DFT results

When Ga2Tl2S3Te (P3m1) (at a pressure of 1.5 GPa) is calculated with evGW0@r2SCAN, the calculated energy gap is 0.67 eV.
When In2GaAlZn4Ba2 (Amm2) is calculated with BEEF-vdW, the mean density of states in a window of roughly ±0.2 eV centred on EF is 0.455 states/eV per atom.
We ran GGA-PBEsol on sodium ozonide (NaO3) (P21) (at a pressure of 10 GPa) (remark: without LO-TO splitting) and found that its highest optical phonon frequency at Γ is 1087 cm^-1.
We ran PET-OMAD-S (machine-learned potential) on titanium monoaluminide (TiAl) (Pnma) and found that its V/N is 15.9 A^3/atom.
We ran PET-OMAD-S (machine-learned potential) on SnGe3S2Se2 (R3m) (at a pressure of 6 GPa) and found that its V/N is 19.7 A^3/atom.
When InPd2Au3 (P-6m2) is calculated with PET-OMat-S (machine-learned potential), the formation energy is -0.14 eV/atom.
When Au4RhSc (C2/m) is calculated with PET-OMAD-S (machine-learned potential) (remark: without LO-TO splitting), the highest optical phonon frequency at Γ is 226 cm^-1.
When PbSn4GeSi2 (Cm) (biaxially strained by +3% in the (001) plane, cell otherwise fixed) is calculated with GGA-PBEsol (remark: without LO-TO splitting), the highest optical phonon frequency at Γ is 325 cm^-1.
We ran r2SCAN+SOC on Nb3WO8 (Pm-3m) and found that its mean density of states in a window of roughly ±0.4 eV centred on EF is 1.081 states/eV per atom.
When Cu2RhMg (P4/mmm) is calculated with GGA-PBEsol, the directionally averaged resistivity–mean free path product is 9.201 10⁻¹⁶ Ω m², the basal-plane ρλ is 9.240 10⁻¹⁶ Ω m², the product of resistivity and electron mean free path along the c direction is 9.126 10⁻¹⁶ Ω m², the Poisson's ratio (Voigt–Reuss–Hill average) is 0.324, the longitudinal acoustic velocity (polycrystalline average) is 5.230 km/s and the speed of sound (shear waves, polycrystal) is 2.668 km/s.
When HfCaNa2Te4 (P2/m) (-0.8% biaxial strain parallel to (001)) is calculated with HISS+SOC, the calculated lowest direct bandgap is 0.860 eV, the E(ε) − E(0) is 0.892 meV per atom and the half-trace of the in-plane stress tensor (compression negative) is -0.587 GPa.
We ran HSE06 hybrid DFT on HgZn3S2Se2 (R3m) and found that its calculated energy gap is 1.71 eV.
We ran GGA-PBEsol on PbSnSi (P-3m1) (remark: without LO-TO splitting) and found that its highest optical phonon frequency at Γ is 307 cm^-1.
When ZnAuSr2 (Amm2) is calculated with GGA-PBEsol (remark: without LO-TO splitting), the highest optical phonon frequency at Γ is 147 cm^-1.
We ran GGA-PBEsol on GaInB2P3Sb (Cm) (remark: without LO-TO splitting) and found that its highest optical phonon frequency at Γ is 693 cm^-1.
We ran r2SCAN+D4 on Zn3Cd3MgSe7 (R3m) and found that its V/N is 25.5 A^3/atom.
When cubic Laves phase Cr2Nb is calculated with HSE06 hybrid DFT, the V/N is 13.5 A^3/atom. When it is measured, the volume is 14.13 Å³/atom (diffraction).
We ran GGA-PBEsol on HfLa2BaO6 (R3) and found that its V/N is 16.5 A^3/atom.
When Nb2Ta2AsP3 (Cm) is calculated with HSE06 hybrid DFT, the V/N is 16.0 A^3/atom.
We ran HSE06 hybrid DFT on AlSc2N3 (P-3m1) (biaxially strained by -1.5% in the (0001) plane, cell otherwise fixed) and found that its calculated lowest direct bandgap is 2.968 eV.
We ran DFT-LDA on ScHBrI (R3m) and found that its electron effective mass is 1.16 m_0.
When InRu3Ti4 (P4/mmm) is calculated with GGA-PBEsol, the lowest zone-center optical phonon frequency (negative if imaginary) is 109.6 cm^-1, the ab-plane electron-phonon resistivity at 300 K is 32.88 micro-ohm cm, the c-axis resistivity due to electron-phonon scattering at 300 K is 31.86 micro-ohm cm, the EPC constant λ is 0.304 and the mean free path of electrons at 300 K is 7.190 nm.
We ran PET-OMAD-S (machine-learned potential) on L12 TiAl3 (Pm-3m) and found that its Poisson's ratio (Voigt–Reuss–Hill average) is 0.249, its longitudinal acoustic velocity (polycrystalline average) is 7.122 km/s, its speed of sound (shear waves, polycrystal) is 4.115 km/s and its ΘD (elastic) is 546.7 K. Experiment gives TiAl3 (I4/mmm) a Poisson's ratio of 0.16 (single crystal) and a Debye temperature of 681 K (single crystal, 295 K, from elastic constants, ultrasonic velocities).
When CdHgSeTe (P-6m2) is calculated with HISS, the calculated lowest direct bandgap is 1.053 eV.
When ZrTi3C4 (P-6m2) is calculated with GGA-PBEsol, the mean density of states in a window of roughly ±0.2 eV centred on EF is 0.133 states/eV per atom.
When Pb2Cs2O3 (I213) is calculated with DSH+SOC, the calculated energy gap is 2.65 eV.
When InCd2NaBr6 (R3) is calculated with HSE06 hybrid DFT, the bulk modulus B0 is 26 GPa.
We ran SevenNet-l3i5 (machine-learned potential) on ZrIrAgAl (F-43m) and found that its lowest zone-center optical phonon frequency (negative if imaginary) is 48.67 cm^-1.
We ran optPBE-vdW on SnRu2Ti (Fm-3m) (at the lattice parameters of ZrRu2Sn) (remark: without LO-TO splitting) and found that its highest optical phonon frequency at Γ is 182 cm^-1.
When Ba2CrTeO6 (Fm-3m) is calculated with SevenNet-l3i5 (machine-learned potential), the GH is 73.23 GPa, the isotropic Young's modulus in the Voigt–Reuss–Hill (VRH) scheme is 179.9 GPa, the Poisson's ratio (Voigt–Reuss–Hill average) is 0.228, the longitudinal acoustic velocity (polycrystalline average) is 5.655 km/s, the speed of sound (shear waves, polycrystal) is 3.356 km/s and the ΘD (elastic) is 458.5 K.
When Zn2Cd3Se4Te (Cm) is calculated with GGA-PBEsol, the V/N is 26.8 A^3/atom.
We ran r2SCAN meta-GGA on Cu2HgZrSe2Te2 (Fmm2) (+1% biaxial strain in the (100) plane) and found that its V/N is 27.5 A^3/atom.